Simulation summary

With DFT (PBEsol), we obtain for α-bismuth iron oxide ((11-20) plane strained biaxially by -2%) a cell volume per atom of 11.8 Å³/atom. As measured, unstrained BiFeO3 (R3c) has a volume of 12.47 Å³/atom (295 K, diffraction).
With DFT (PBEsol), we obtain for LuY3S4Te2 in P1, #1 (C2 ordering) a cell volume per atom of 28.7 Å³/atom.
With WC, we obtain for MnK2CsS4 in I-42m, #121 a max. atomic spin moment m_s of 1.718 μB.
With DFT (PBEsol), we obtain for ScAl6GaN8 in P3m1 (+1.2% uniaxial strain along [0001]) a cell volume per atom of 11.1 Å³/atom.
With DFT (PBEsol), we obtain for AuVTi2 in P4/mmm, #123 (remark: without LO-TO splitting) a highest Γ-point phonon frequency of 284 cm-1.
With HSE06 hybrid DFT, we obtain for Sr2CdSeO6 in Fm-3m a ρ_calc of 6.019 g cm⁻³, a mean distance to the closest neighbouring atom of 2.038 angstrom, a cell length a of 7.992 angstrom and an average nearest-neighbor distance at the 12-coordinate Sr site of 2.833 angstrom.
With HSEsol, we obtain for NiRu5W2 in Amm2, #38 ((001) plane strained biaxially by -1%) a density of states within about 0.2 eV of the Fermi energy of 0.412 states/eV per atom.
Calculations on Ti2VPt in Ama2 with DFT-LDA yield a density of states within about 0.2 eV of the Fermi energy of 0.885 states/eV per atom.
Calculations on zirconium(IV) molybdate in C2/m, #12 (under uniaxial strain of -0.8% in the [001] direction) with PET-MAD-S 1.6+D3(BJ) (machine-learned potential) yield a cell volume per atom of 14.5 Å³/atom. Experimentally, unstrained ZrMo2O8 (C2/c) has a volume of 13.00 Å³/atom (diffraction).
With HSE06 hybrid DFT, we obtain for CaBa2Sb2 in P-3m1, #164 a formation energy of -1.11 eV/atom.
With r2SCAN meta-GGA, we obtain for cubic potassium manganese trichloride (at a pressure of 4 GPa) a hole effective mass (harmonic mean over directions) of 1.131 mₑ and a max. atomic spin moment m_s of 4.387 μB. As measured, KMnCl3 (orthorhombic, Pnma) at ambient pressure has an ordered moment of 3.78 μB (for Mn, 1.4 K).
Calculations on Ta2CaKO6 in Cmmm, #65 with HSE06 hybrid DFT (remark: doubtful: it includes the strain energy of another functional's geometry) yield a formation energy of -2.86 eV/atom.
Calculations on PbGaCa in P63/mmc, #194 with r2SCAN meta-GGA yield a formation energy of -0.52 eV/atom.
Calculations on In2Mn2LaB in P4/mmm, #123 (constrained to the LaRu2In2B lattice) with LAK yield a net spin moment of 0.91 μ_B/atom.
With HSE06+D3, we obtain for C5H7Br2N5 in Pnma, #62 (constrained to the C5H7Cl2N5 lattice) a calculated E_gap of 3.58 eV.
With r2SCAN+SOC, we obtain for Y4SnSbS2 in P2/m (-2.4% biaxial strain in the (010) plane) a density of states within about 0.2 eV of the Fermi energy of 0.278 states/eV per atom.